DFT results

Formula; Space group; Case; experimental value; Theory; Remark; Result
K4SiGeAs4; I222; -; -; r2SCAN50; -; volume 29.7 Å³/atom
SrBaTi2N4; P4mm; -; -; r2SCAN; -; formation energy -1.59 eV/atom
MgSiO₃; #72; -; MgSiO3 (akimotoite): bulk modulus 212 GPa (adiabatic); MACE-MPA-0 (machine-learned potential); -; bulk modulus 124 GPa
La₇In; #225; -; -; SevenNet-0 (machine-learned potential); -; formation energy -0.12 eV/atom
TiNbMn₂; #123; -; -; PBEsol; -; formation energy -0.24 eV/atom
Mo2SiGe3; Amm2; -; -; PBEsol; -; "lowest optical phonon at the zone centre (negative if imaginary) 146.2 cm⁻¹; electron-phonon coupling constant λ 0.108; electrons' mean free path at 300 K 20.76 nm"
Rb₂PdH₆; #225; -1.6% uniaxial strain along [110]; -; HSE06; -; calculated band gap 4.45 eV
SrSnWO₆; #149; -; -; r2SCAN; -; static dielectric constant 15.3
foordite (SnNb₂O₆); -; -4.5% biaxial strain in the (001) plane; unstrained SnNb2O6 (C2/c): optical gap 2.33 eV (roughly, with about 2.45 eV in most powders from a flux, at an unstated temperature, by diffuse reflectance); TASK; -; calculated band gap 2.17 eV
D022 VPt3; I4/mmm; -; volume 14.36 Å³/atom (diffraction); r2SCAN; -; volume 14.7 Å³/atom
karelianite (V₂O₃); -; -; ordered moment 1.2 μB (for V); PBEsol+U; -; "density of states within about 0.2 eV of the Fermi level 0.076 states/eV per atom; spin polarisation near the Fermi level 100 %; largest spin moment on one atom 1.927 μB"
B8 AlP; -; at 2 GPa; -; HSE06; -; density of states within about 0.2 eV of the Fermi level 0.099 states/eV per atom
Ag₂CaSnSe₄; #121; -; -; r2SCAN; without LO-TO splitting; highest zone-center phonon frequency 228 cm-1
SrGeAs₂O₈; #12; on the lattice of SrGeP2O8; -; r2SCAN; doubtful: two programs disagree under PBEsol; mean distance from the As site to its 4 nearest neighbours 1.677 Å
CdZn₅S₅Se; #156; -; -; PBEsol; -; mean electron effective mass 0.15 m_e
LiSrCuClF₅; #1; -; -; HISS; -; net magnetic moment 0.22 μB/atom
BaCaBi2O4I2; Amm2; +2% biaxial strain in the (001) plane; -; r2SCAN; -; static dielectric constant 16.2
ZnSbS; #31; -; -; HSE06; -; calculated band gap 0.00 eV
CdZn₃Se₃Te; #8; -; -; HSE06; -; calculated band gap 1.29 eV
Ca2VO4; I4/mmm; -; -; SevenNet-l3i5 (machine-learned potential); -; lowest optical phonon at the zone centre (negative if imaginary) 70.13 cm⁻¹
Cs4AuCuAs2; C2/m; at 2 GPa; -; DD-r2SCANH; -; calculated band gap 1.72 eV
VMoIr₆; #225; -; -; r2SCAN-L; -; density of states within about 0.4 eV of the Fermi level 0.784 states/eV per atom
Li₂CdSnTe₃Se; #8; -; -; PET-MAD-S 1.6 (machine-learned potential); -; lowest optical phonon at the zone centre (negative if imaginary) 46.03 cm⁻¹
Hf₃Te₂Se; #155; -; -; PET-OMat-S (machine-learned potential); -; "shear modulus (Hill average) 71.72 GPa; Young's modulus (Hill average) 178.7 GPa; elastic constant C11 172.0 GPa; elastic constant C12 71.54 GPa; elastic constant C13 87.60 GPa; elastic constant C33 234.3 GPa"
Sn3N4; Pnma; on the lattice of Zr3N4; -; r2SCAN; without LO-TO splitting; highest zone-center phonon frequency 735 cm-1
corundum-type In₂O₃; -; -1.5% biaxial strain in the (11-20) plane; -; PBEsol; -; "energy relative to the unstrained cell 4.370 meV/atom; mean in-plane stress, positive in tension -3.712 GPa"
Rb2TaNbO6; Imm2; -; -; PBEsol; -; "shear modulus (Hill average) 56.77 GPa; Young's modulus (Hill average) 147.8 GPa; Poisson's ratio (Hill average) 0.302; longitudinal speed of sound in a polycrystal 5.432 km/s; transverse speed of sound in a polycrystal 2.895 km/s"
Y₂ScInN₄; #123; -; -; HSEsol; -; calculated smallest direct gap 0.785 eV
Mg6In2N; P4/mmm; -; -; r2SCAN; -; formation energy -0.31 eV/atom
Mo4W5; P-3m1; +1.5% shear strain between [1-100] and [0001]; -; PBEsol; without LO-TO splitting; highest zone-center phonon frequency 256 cm-1
V2NbCN2; Imm2; -; -; PBEsol; -; formation energy -0.84 eV/atom
CaGa2Si2; P-3m1; -; -; PET-OMat-S (machine-learned potential); -; bulk modulus 52 GPa